DFT (r2SCAN) gives Co2Sn intermetallic (space group #194) (under 6 GPa pressure) a lattice constant a of 4.260 Å, a lattice constant c of 5.069 Å, a density of 9.865 g/cm³, a mean distance to the nearest neighbour of 2.484 Å and a mean distance from the Sn site to its 11 nearest neighbours of 2.641 Å. In experiments on Co2Sn (P63/mmc) at ambient pressure, a = 4.109, c = 5.18 Å (diffraction). DFT-PBEsol gives MnFe2Pt3Ni6 (space group Pmm2) (+3.6% biaxial strain in the (100) plane) a lattice constant a of 3.473 Å, a lattice constant b of 3.785 Å, a lattice constant c of 11.25 Å, a density of 12.40 g/cm³, a mean distance to the nearest neighbour of 2.506 Å and a shortest distance from Fe to its first shell of neighbours of 2.436 Å. DFT-PBEsol gives quartz (O2Si) (space group #154) ((11-20) biaxial strain, ε = -0.75%) a lattice constant a of 4.917 Å, a lattice constant c of 5.394 Å, a density of 2.639 g/cm³, a mean distance to the nearest neighbour of 1.616 Å, a shortest distance from Si to its first shell of neighbours of 1.616 Å and a longest distance from Si to its first shell of neighbours of 1.620 Å. Measurements on unstrained O2Si (quartz, P3121) find a = 4.9, c = 5.4 Å (single crystal). Measurements on unstrained O2Si (β-quartz (low-temperature form, trigonal), P3121) find a density of 2.65 g/cm³ (293 K). DFT-PBEsol predicts that the lead zirconium tin oxide Pb2ZrSnO6 (space group #123) has a lattice constant a of 4.122 Å, a lattice constant c of 8.159 Å, a density of 8.629 g/cm³ and a mean distance to the nearest neighbour of 2.210 Å. DFT-PBEsol predicts that the cobalt copper silicide CoCuSi4 (space group #166) ((0001) biaxial strain, ε = +1.5%) has a lattice constant a of 3.911 Å, a lattice constant c of 18.60 Å, a density of 4.749 g/cm³, a mean distance to the nearest neighbour of 2.321 Å, a shortest distance from Si to its first shell of neighbours of 2.272 Å and a longest distance from Si to its first shell of neighbours of 2.769 Å. DFT (r2SCAN) gives the tantalum niobium tungsten carbide TaNbWC3 (space group #156) (-2.25% [0001] uniaxial strain) a lattice constant a of 3.161 Å, a lattice constant c of 7.505 Å, a density of 12.63 g/cm³, a mean distance to the nearest neighbour of 2.202 Å, a shortest distance from W to its first shell of neighbours of 2.179 Å and a longest distance from W to its first shell of neighbours of 2.198 Å. DFT-PBE predicts that the niobium tungsten oxide NbWO4 (space group #65) ((001) biaxial strain, ε = +0.8%) has a lattice constant a of 7.091 Å, a lattice constant b of 7.158 Å, a lattice constant c of 2.782 Å, a density of 8.016 g/cm³, a mean distance to the nearest neighbour of 2.022 Å and a shortest distance from W to its first shell of neighbours of 1.984 Å. DFT-PBEsol predicts that the yttrium scandium indium nitride Y2Sc3In2N7 (space group #160) ((0001) biaxial strain, ε = +0.5%) has a lattice constant a of 3.314 Å, a lattice constant c of 55.41 Å, a density of 6.053 g/cm³, a mean distance to the nearest neighbour of 2.300 Å, a shortest distance from In to its first shell of neighbours of 2.330 Å and a longest distance from In to its first shell of neighbours of 2.347 Å. PBE+D3(BJ) predicts that ordered Sb2P1.5As1.5Al (space group #156) (under 1 GPa pressure) has a lattice constant a of 3.841 Å, a lattice constant c of 24.71 Å, a density of 4.517 g/cm³, a mean distance to the nearest neighbour of 2.524 Å, a shortest distance from Sb to its first shell of neighbours of 2.612 Å and a longest distance from Sb to its first shell of neighbours of 2.694 Å. DFT (r2SCAN) predicts that the lithium vanadium oxide Li3VO4 (space group #62) has a lattice constant a of 10.81 Å, a lattice constant b of 6.302 Å, a lattice constant c of 5.042 Å, a density of 2.626 g/cm³ and a mean distance to the nearest neighbour of 1.799 Å. DFT-PBE gives the yttrium iron silicide Y5Fe4Si6 (space group #71) a lattice constant a of 4.001 Å, a lattice constant b of 9.723 Å and a lattice constant c of 13.87 Å. DFT-PBEsol gives CNTi4 (space group #119) ((001) biaxial strain, ε = +0.5%) a lattice constant a of 4.178 Å, a lattice constant c of 8.776 Å, a density of 4.714 g/cm³, a mean distance to the nearest neighbour of 2.052 Å, a shortest distance from Ti to its first shell of neighbours of 2.041 Å and a longest distance from Ti to its first shell of neighbours of 2.095 Å. DFT-PBEsol gives epsilon-FeSi a lattice constant a of 4.406 Å, a density of 6.518 g/cm³ and a mean distance to the nearest neighbour of 2.260 Å. Experimentally, it has a = 4.487 Å (FeSi type) and a density of 6.1 g/cm³ (cubic, 298 K). DFT-PBEsol predicts that the manganese zinc telluride MnZnTe2 (space group #166) (+1.6% [0001] uniaxial strain) has a lattice constant a of 3.865 Å, a lattice constant c of 20.57 Å, a density of 7.030 g/cm³, a mean distance to the nearest neighbour of 2.783 Å, a shortest distance from Mn to its first shell of neighbours of 2.751 Å and a longest distance from Mn to its first shell of neighbours of 2.751 Å. PBE+D3(BJ) predicts that ordered GaSe0.75S0.25 (space group #156) has a lattice constant a of 3.737 Å, a lattice constant c of 15.86 Å, a density of 4.745 g/cm³ and a mean distance to the nearest neighbour of 2.445 Å. DFT-PBEsol predicts that a sheet of PtS2 has a lattice constant a of 3.531 Å, a mean distance to the nearest neighbour of 2.375 Å and a height between the outermost atoms of 2.437 Å.